Calculated properties

[PBEsol] Sr2CuF6 in Cmce, +1% uniaxial strain along [100], other dimensions held: maximum site-projected spin moment = 0.700 μB, elastic strain energy = 0.350 meV per atom, uniaxial stress σ (positive in tension) = 1.293 GPa
[PBEsol] CoNi3Cu2 in P3m1, +2.4% uniaxial strain along [11-20]: average transverse strain = -0.721 %
[PBEsol] LaTiTaO6 in #163: computed minimum vertical band gap = 3.554 eV
[LDA] CSe2 in #205: energy per atom referenced to the Pnma structure = 5.12 meV per atom
[r2SCAN+rVV10] HfSn2S6, 2D form (remark: doubtful: it includes the strain energy of another functional's geometry): formation energy from the elements = -0.91 eV per atom
[r2SCAN] ScAg2SbS4 in #10 (remark: doubtful): CBM effective mass = 0.22 mₑ
[r2SCAN] HfZr7C4P in #160: compression modulus = 137 GPa
[LDA (VWN)] CrMn2Pt in #225 (remark: doubtful): net spin moment = 1.25 μB/atom
[HSE06+D3] FeNb2S6 in #8: atomic volume = 18.1 Å³/atom
[WC] Sc5Co4Si in #123: net spin moment = 0.14 μB/atom
[HSE12] Ir2Rh4Al3Ga3 in Pmmm, +2.4% uniaxial strain along [100]: atomic volume = 13.4 Å³/atom
[PBEsol] IrCoPbO6 in P-31c: formation energy from the elements = -0.96 eV per atom
[PET-MAD-S 1.6 (machine-learned potential)] K3Rb3H4F2 in C2: atomic volume = 22.9 Å³/atom
[SevenNet-0 (machine-learned potential)] RhCo5Ni4 in #156: elastic stiffness constant C44 = 57.83 GPa, polycrystalline Poisson's ratio ν (Hill average) = 0.356, speed of sound (longitudinal, polycrystalline) = 5.743 km s⁻¹, speed of sound (shear waves, polycrystal) = 2.716 km s⁻¹, Debye temperature (elastic) = 403.6 K
[LDA] rock-salt ScSb: elastic stiffness constant C44 = 24.68 GPa, polycrystalline Poisson's ratio ν (Hill average) = 0.278, speed of sound (longitudinal, polycrystalline) = 4.756 km s⁻¹, speed of sound (shear waves, polycrystal) = 2.637 km s⁻¹, Debye temperature (elastic) = 304.6 K
[G0W0+BSE] HfGeN2O in #9, -1.5% (001) biaxial strain: RI at 589 nm (incl. excitons) = 2.166
[r2SCAN] Ba3Sr3Zn2CdGa3 in #44: crystallographic density D_x = 4.841 g/cc, avg. NN distance r_NN = 3.451 angstrom, cell parameter a = 5.670 angstrom, unit-cell parameter b = 16.98 angstrom, cell parameter along the c axis = 8.034 angstrom, average nearest-neighbor distance at the 8-coordinate Ga site = 3.473 angstrom
[r2SCAN] A15 Mo3Si in Pm-3n, +1.5% biaxial strain in the (001) plane: computed band gap = 0.00 eV; vs measured: unstrained Mo3Si (Pm-3n): band gap 0 eV (a metal, no gap)
[r2SCAN+rVV10] TiCr2AlC2 in P63/mmc: net spin moment = 0.60 μB/atom
[HSE06] UCo4Sn in #216: formation energy from the elements = 0.34 eV per atom
[r2SCAN] LaAuAl in #187: crystallographic density D_x = 8.256 g/cc, avg. NN distance r_NN = 2.883 angstrom, cell parameter a = 4.617 angstrom, cell parameter along the c axis = 3.954 angstrom, average nearest-neighbor distance at the 3-coordinate Au site = 2.666 angstrom
[r2SCAN] Au4SnGeSb2 in #10: atomic volume = 22.1 Å³/atom
[PET-OMat-S (machine-learned potential)] ZrTiPd2Si4 in #6, -1.5% (001) biaxial strain: atomic volume = 15.6 Å³/atom
[r2SCAN] UVC2 in #62: density of states N(E) averaged over approximately E_F ± 0.4 eV = 0.937 states/eV per atom